First-principles data

Pb3Si [P-4m2, #115] by RPBE → computed band gap 0.0 eV
Ag2Sb [R-3m, #166] by PBE → computed band gap 0.0 eV
PbHg3Se2Te2 [Pm, #6] by HSE06@PBE → computed band gap 0.8 eV
LiNbO3-type MgTiO3 [R3c, #161] by PBE0 → computed band gap 5.8 eV [measured: MgTiO3 (R-3): band gap 3.7 eV (298 K)]
wurtzite BN, ε = +2% along [1-100], all other strain components zero by HSE06@PBE → computed band gap 6.6 eV [measured: unstrained BN (phase not stated): band gap 6.4 eV (300 K, indirect)]
CdC6 [P6/mmm, #191] by AM05 (remark: doubtful: the gap is so narrow that the bands may be crossed or inverted) → computed band gap 0.1 eV
wurtzite GeC by PBEsol → computed band gap 2.3 eV
TiSn2Se6, 2D slab, +3% uniaxial strain along the shortest lattice vector, other dimensions fixed by HSE06 → computed band gap 0.8 eV
Sr2ZrSnO6 [Fm-3m, #225] by r2SCAN+SOC → computed band gap 5.0 eV
zinc-blende CdS [F-43m, #216], uniaxially strained by +2% along [111] by HSE06 → computed band gap 1.7 eV [measured: unstrained CdS (sphalerite, F-43m): band gap 2.42 eV (298 K)]
Ta6AlGeC4 [P-6m2, #187] by PBEsol+SOC → computed band gap 0.0 eV
Nb2SnO6 [P-3m1, #164], pressure: 2 GPa by r2SCAN → computed band gap 1.2 eV [measured: Nb2SnO6 (C2/c) at ambient pressure: band gap 2.4 eV]
Sb2STe2 [R3m] by HSE06@PBE → computed band gap 0.6 eV
GaP [P63mc, #186], at the lattice parameters of InP by r2SCAN0 → computed band gap 1.4 eV [measured: unstrained GaP (phase not stated): band gap 2.24 eV (indirect, approximate)]
CrNbO4 [Cmmm, #65], uniaxially strained by +2.25% along [010] by PBEsol → computed band gap 0.0 eV [measured: unstrained CrNbO4 (alloy, P42/mnm): band gap 2.39 eV (UV-vis diffuse reflectance)]
β-GaSe [P63/mmc], -0.8% biaxial strain in the (0001) plane by LDA → computed band gap 0.8 eV [measured: unstrained GaSe (P63/mmc): band gap 2.0 eV]